Computed values

Crystal, Symmetry, Case, Method, Remark, ΔH_f [eV per atom], experiment
Hf3SnSe8, C2/m, -, DFT (PBE), doubtful: it includes the strain energy of another functional's geometry, -0.9, -
In4PAs2Sb, Amm2, -, PET-OMat-S (machine-learned potential), -, -0.2, -
YSc2BN4, I-4m2, -, PET-OMAD-S (machine-learned potential), -, -1.0, -
RhCu, Cmmm, -, DFT (PBEsol), -, 0.2, -
Sn4S3Se3Te2, Pm, -, PET-OMat-S (machine-learned potential), doubtful: it includes the strain energy of another functional's geometry, -0.3, -
Hf3VCN3, I4mm, -, DFT-LDA, doubtful: it includes the strain energy of another functional's geometry, -1.7, -
rhombohedral BiAlO3, R3c, -, DFT (PBEsol), -, -2.1, -
ScAl2BN4, P3m1, -, DFT-LDA, doubtful: it includes the strain energy of another functional's geometry, -1.4, -
Sc2In, P63/mmc, -, DFT (PBEsol), -, -0.4, -
InAl5N3As3, P3m1, -, DFT (PBEsol), -, -0.5, -
CrCl3, -, two-dimensional (2D) nanosheet, SCAN, doubtful: it includes the strain energy of another functional's geometry, -1.6, -
M-YTaO4, -, -, MACE-MPA-0+D3(BJ) (machine-learned potential), -, -3.5, "formation enthalpy = -2067 kJ/mol (powder, 298 K, oxide melt solution calorimetry)"
TiO2(B), -, -, SevenNet-0 (machine-learned potential), -, -3.1, "TiO2 (TiO2 type): formation enthalpy = -945 kJ/mol, or -3.26 eV/atom"
Re4S3Se5, P3m1, -, rev-vdW-DF2, -, -0.2, -
LiMg14Hf, Amm2, -, LAK, doubtful: it includes the strain energy of another functional's geometry, 0.1, -
MoRu5, Cm, -, PET-OMat-S (machine-learned potential), -, 0.0, -
TaPtTe4, P2/m, -, DFT (r2SCAN), doubtful: it includes the strain energy of another functional's geometry, -0.3, -
Li2ZrMoO6, R3, -, DFT (PBE), -, -2.5, -
FeSeO3F, P21/c, -, PBE+U, -, -1.7, -
TaNbMo4, F-43m, -, SevenNet-0 (machine-learned potential), -, -0.1, -
Al2TeSe, P3m1, -, r2SCAN+D3(BJ), -, -0.6, -
TlGaTe2, R-3m, -, RPBE, doubtful: it includes the strain energy of another functional's geometry, -0.2, -
V2AgO4, Pmma, -, PBE+U, -, -2.0, -
IrCuAl2, P4/mmm, -, MACE-MPA-0 (machine-learned potential), -, -0.6, -
SnSi2Ge3, Cm, Cm order with 44% unlike pairs, PET-MAD-S 1.6 (machine-learned potential), -, 0.1, -
In2CS, P3m1, -, PBE+D3(BJ), -, 0.2, -
TiTaMoAl9, Fmm2, -, DFT (r2SCAN), doubtful: it includes the strain energy of another functional's geometry, -0.4, -
SnSi9, I-4m2, -, DFT (r2SCAN), doubtful: it includes the strain energy of another functional's geometry, 0.1, -
fluorite-type SrCl2, -, started as fluorite, SevenNet-l3i5 (machine-learned potential), -, -2.5, "formation enthalpy = -828 kJ/mol (standard enthalpy, from Born-Haber cycle data)"
WMo7N8, P3m1, -, PET-OMat-S (machine-learned potential), -, -0.5, -
BaAu2ZrSe4, Imm2, -, DFT (PBE), -, -0.8, -
CdZn5STe5, P3m1, -, PET-MAD-S 1.6 (machine-learned potential), -, -0.6, -